Computed values

According to HSE06, Li2TiTeO6 in Pnn2 has a calculated least direct gap of 4.25 eV. As measured, Li2TiTeO6 (Pnn2) has a band gap of 3.67 eV.

At the HSE06 level, La(CN2)F in Cmcm shows a calculated least direct gap of 3.94 eV and a calculated band gap with spin-orbit coupling of 3.94 eV.

At the HSE06 level, ZnGaPS in R3m shows a calculated least direct gap of 2.90 eV.

At the HSE06 level, Ca3In2O6 in Pmc21 shows a calculated least direct gap of 3.89 eV.

According to r²SCAN+U, La2MoO5 in P4/m has a calculated least direct gap of 1.03 eV.

At the HSE06 level, ZnBe3Te4 in I-42m shows a calculated least direct gap of 2.73 eV.

At the HSE06 level, Sr2TmInSe5 in Cmc21 (remark: 4f levels left out) shows a calculated least direct gap of 2.25 eV.

According to HSE06, NaMgBO3 in C2/c has a calculated least direct gap of 5.70 eV.

According to HSE06, SrMn4O8 in C2/m has a calculated least direct gap of 2.87 eV.

According to HSE06, Al3BC3 in P63/mmc has a calculated least direct gap of 3.22 eV.

According to HSE06, AgCuAl2Te2Se2 in C2 has a calculated least direct gap of 1.90 eV and a calculated band gap with spin-orbit coupling of 1.76 eV.

According to HSE06, ordered Mg0.75Cd0.25S in P-43m has a calculated least direct gap of 3.81 eV.

At the HSE06 level, C5A3 in Cmc21 shows a calculated least direct gap of 6.01 eV, a density of 3.05 g/cm³ and an energy above competing phases of 2 meV/atom. In the lab, it shows a density of 3067 kg/m³, or 3.067 g/cm³ (X-ray density).

At the HSE06 level, RbTbSe4 in P4/nbm (remark: 4f levels left out) shows a calculated least direct gap of 2.11 eV and a calculated band gap with spin-orbit coupling of 1.25 eV.

According to HSE06, Ge4Te3Se in P2/c has a calculated least direct gap of 0.67 eV and a calculated band gap with spin-orbit coupling of 0.55 eV.

At the HSE06 level, ZnFeCrO4 spinel in Imma shows a calculated least direct gap of 2.61 eV.